formula; symmetry; system; theory; remark; result; experimental value
trigonal SnMo3S2Se6; #156; -; r2SCAN+D3(BJ); without LO-TO splitting; ω_max(Γ) 425 1/cm; -
trigonal CdHfN2; #156; -; r²SCAN; -; V/N 13.6 Å³ per atom; -
orthorhombic W2MoAl; #40; -; PET-MAD-S 1.6 (machine-learned potential); -; bulk elastic modulus 213 GPa; -
hexagonal HfZrCS; #187; -; DFT-LDA; -; near-Fermi-level density of states (DOS, window half-width ≈ 0.2 eV) 0.186 states/eV per atom; -
monoclinic Li2GeSeTe; #11; -; r²SCAN; -; "volumetric mass density 4.108 g/cm³; mean nearest-neighbor separation 2.570 angstrom; lattice parameter a 6.067 angstrom; b 4.007 angstrom; lattice parameter β (conventional cell) 103.2 deg; average first-shell bond length around the Li site 2.782 angstrom"; -
orthorhombic InAl2As3; #44; under 4 GPa; PET-OMat-S+D3(BJ) (machine-learned potential); -; "orientation-averaged phonon thermal conductivity at 300 K 16.78 W m⁻¹ K⁻¹; mean κ_lat of the monoisotopic crystal at T = 300 K 16.79 W m⁻¹ K⁻¹"; -
orthorhombic Zr2Si3; #43; -; r²SCAN; -; electron-phonon resistivity at 300 K 79.6 micro-ohm cm; -
trigonal CsInW2O8; #164; -3% biaxial strain in (10-10), no Poisson relaxation; HSE; -; calculated minimum direct band gap 6.338 eV; -
cubic ScHfMo4; #216; under 2.5 GPa; r²SCAN; -; V/N 17.7 Å³ per atom; -
trigonal SrPb2Te3; #164; -; B3PW91; -; calculated electronic band gap 2.09 eV; -
trigonal TiSi3C4; #156; under uniaxial strain of +0.8% in the [1-100] direction; GAM; -; V/N 11.0 Å³ per atom; -
cubic ScNi4Au; #216; -; PBEsol+SOC; -; near-Fermi-level density of states (DOS, window half-width ≈ 0.2 eV) 1.087 states/eV per atom; -
trigonal Li5In4; #164; -; GGA-PBEsol; -; V/N 18.8 Å³ per atom; -
monoclinic Ga6AsP2Sb3; #12; -; HSE; -; calculated electronic band gap 0.00 eV; -
rhombohedral Cd3Zn2Se2Te3; #160; (0001) biaxial strain, ε = +0.75%; GGA-PBEsol; -; "strain-induced change in total energy 0.886 meV per atom; half-trace of the in-plane stress tensor (compression negative) 0.645 GPa"; -
TeO3; Pnna; -; GGA-PBEsol; -; "lowest q = 0 optical phonon frequency ν_opt (minus sign if imaginary) 48.01 1/cm; orientation-averaged phonon thermal conductivity at 300 K 17.75 W m⁻¹ K⁻¹; mean κ_lat of the monoisotopic crystal at T = 300 K 18.13 W m⁻¹ K⁻¹"; -
Hf2Mo; I4/mmm; -; HSE; -; lowest q = 0 optical phonon frequency ν_opt (minus sign if imaginary) 76.74 1/cm; -
rhombohedral Pb5Se4Te; #166; -; PET-MAD-S 1.6 (machine-learned potential); -; bulk elastic modulus 45 GPa; -
MgCuF4; P21/c; -; HSE; -; "lattice parameter a 5.460 angstrom; b 4.638 angstrom; cell length c 5.725 angstrom; volumetric mass density 4.016 g/cm³; lattice parameter β (conventional cell) 110.8 deg; Mg–neighbour distance averaged over the 6 closest atoms 2.006 angstrom"; -
hexagonal YAgAs; #187; -; PET-OMat-S (machine-learned potential); -; lowest q = 0 optical phonon frequency ν_opt (minus sign if imaginary) -39.02 1/cm; -
3C-SiC; F-43m; -; AM05; -; V/N 10.3 Å³ per atom; volume 10.35 Å³/atom (diffraction)
tetragonal Al3BN2P2; #115; (001) biaxial strain, ε = +1.6%; PET-OMat-S+D3(BJ) (machine-learned potential); -; lowest q = 0 optical phonon frequency ν_opt (minus sign if imaginary) 173.9 1/cm; -
rhombohedral CdGa4Bi4Te; #160; -; r²SCAN; -; V/N 32.7 Å³ per atom; -
Mg2ZnCd3Se6; P1; -; r²SCAN; -; "reciprocal of the direction-averaged inverse hole effective mass 0.451 mₑ; G_VRH 17.39 GPa; Young's modulus (Voigt–Reuss–Hill average) 46.97 GPa; maximum zone-centre phonon frequency ω_max of the modelled cell 285.6 1/cm; energy of mixing ΔE_mix (reference states: MgZn2Se3 and MgCd2Se3, both in space group Cmc21) 3.223 meV per atom; isotropic Poisson ratio (VRH) 0.351"; -
tetragonal Sr2NiZnN; #123; -; GGA-PBEsol; -; bulk elastic modulus 63 GPa; -
tetragonal AgCuAl2Se4; #121; -; r²SCAN; -; bulk elastic modulus 67 GPa; -
monoclinic MgAgAlTe3; #8; -; HSE; without LO-TO splitting; ω_max(Γ) 335 1/cm; -
orthorhombic Cu2O (cuprous oxide); #63; -; GGA-PBEsol; -; V/N 12.8 Å³ per atom; Cu2O (Pn-3m): volume 12.96 Å³/atom (diffraction)
BaPtSeO6; P312; -; r²SCAN; -; formation enthalpy -1.34 eV atom⁻¹; -
monoclinic CdAu2Ag6Zn3; #12; -; PET-OMat-S (machine-learned potential); -; "G_VRH 21.13 GPa; Young's modulus (Voigt–Reuss–Hill average) 58.76 GPa; maximum zone-centre phonon frequency ω_max of the modelled cell 166.8 1/cm; energy of mixing ΔE_mix (reference states: AuAg2Zn and CdAg2Zn, both in space group P4/mmm) 1.849 meV per atom; isotropic Poisson ratio (VRH) 0.390; polycrystalline longitudinal sound velocity 3.304 km/s"; -
rhombohedral Cd3HgS3Se; #160; -; DFT-LDA; without LO-TO splitting; ω_max(Γ) 283 1/cm; -
SrRh2As2; I4/mmm; -; r²SCAN; -; formation enthalpy -0.90 eV atom⁻¹; -